Calculations on ZrTi5N4O6 (space group Cm) (+1% biaxial strain in the (001) plane, other dimensions held) with PBEsol+U yield a calculated minimum vertical band gap of 2.235 eV.

With HSE06@PBE, we obtain for cubic perovskite CaSnO3 (space group Pm-3m) a calculated minimum vertical band gap of 4.478 eV.

With DFT-PBE, we obtain for AlCoMnNb (space group F-43m) ((001) in-plane biaxial strain of -1.5%, no out-of-plane cell relaxation) (remark: doubtful: the gap is so narrow that the bands may be crossed or inverted) a calculated minimum vertical band gap of 0.062 eV.

With GW (G0W0 from PBE), we obtain for 1T-SnSe<sub>2</sub> (uniaxially strained by -1.5% along [0001]) a calculated minimum vertical band gap of 1.146 eV. Experimentally, unstrained SnSe2 (CdI2 type (C6), P-3m1) has a smallest direct gap of 1.62 eV (direct transition, optical absorption).

Calculations on SnMgSe<sub>2</sub> (space group P4mm) with HSE06@PBE yield a calculated minimum vertical band gap of 1.250 eV.

With hybrid DFT (HSE06), we obtain for Ge<sub>5</sub>Se<sub>2</sub>Te<sub>3</sub> (space group R-3m) (under 0.5 GPa) a calculated minimum vertical band gap of 0.513 eV.

With hybrid DFT (HSE06), we obtain for rock-salt CaS (under 1.5 GPa) a calculated minimum vertical band gap of 4.497 eV. Measurements on CaS (NaCl structure, Fm-3m) at ambient pressure find a smallest direct gap of 5.34 eV (2 K, at X).

Calculations on Ge<sub>3</sub>Si<sub>3</sub>N<sub>8</sub> (space group P-6) (uniaxially strained by +2% along [0001]) with DFT-PBEsol yield a calculated minimum vertical band gap of 3.094 eV.

Calculations on ZnCd<sub>2</sub>S<sub>3</sub> (space group I-4m2) (uniaxially strained by +3% along [100]) with SCAN yield a calculated minimum vertical band gap of 1.612 eV.

Calculations on Mo<sub>3</sub>WTe<sub>8</sub> (space group Pmm2) with LAK yield a calculated minimum vertical band gap of 0.934 eV.

Calculations on 2H-AlCuO<sub>2</sub> (space group P6<sub>3</sub>/mmc) with GW (G0W0 from PBEsol) yield a calculated minimum vertical band gap of 3.511 eV.

Calculations on Al<sub>4</sub>PAs<sub>3</sub> (space group P-43m) (uniaxially strained by +1% along [001]) with GW (G0W0 from PBE) yield a calculated minimum vertical band gap of 1.851 eV.

With HSE06@PBE, we obtain for Si2GeO6 (space group C222) (at 10 GPa) a calculated minimum vertical band gap of 6.906 eV.

With RPBE, we obtain for a 2D sheet of InS a calculated minimum vertical band gap of 2.035 eV.

Calculations on BaLa3Sb3S (space group P-6m2) with PBE0 yield a calculated minimum vertical band gap of 2.318 eV.

With LDA (VWN), we obtain for CuI-V (uniaxially strained by +1% along [110]) a calculated minimum vertical band gap of 1.294 eV. Experimentally, unstrained CuI (γ, F-43m) has a band gap of 3.1 eV (direct).

With DFT-PBEsol, we obtain for Al<sub>3</sub>PAs<sub>2</sub> (space group Imm2) (uniaxially strained by +2% along [010]) a calculated minimum vertical band gap of 1.399 eV.

Calculations on Al<sub>2</sub>PSb (space group P3m1) (uniaxially strained by -0.5% along [11-20]) with HSE06@PBE yield a calculated minimum vertical band gap of 0.909 eV.

Calculations on Cs<sub>2</sub>IBr (space group R-3m) with GW (G0W0 from PBE) yield a calculated minimum vertical band gap of 6.145 eV.

With DFT-PBEsol, we obtain for weberite-type TaY<sub>3</sub>O<sub>7</sub> (space group C222<sub>1</sub>) (shear strain of +2.25% between the [010] and [001] directions) a calculated minimum vertical band gap of 3.780 eV.

With DFT-PBEsol, we obtain for HfZrTiO6 (space group P3m1) a calculated minimum vertical band gap of 1.959 eV.

With RPBE+D3, we obtain for KLiBr<sub>2</sub> (space group P4/mmm) a calculated minimum vertical band gap of 3.551 eV.

Calculations on a sheet of Cd2SSe with DFT-PBEsol yield a calculated minimum vertical band gap of 1.774 eV.

Calculations on SnPbO<sub>3</sub> (space group P4mm) with GW (G0W0 from PBE) yield a calculated minimum vertical band gap of 3.443 eV. Experiment gives SnPbO3 (Fd-3m) a band gap of 2.8 eV (powder, UV-vis diffuse reflectance).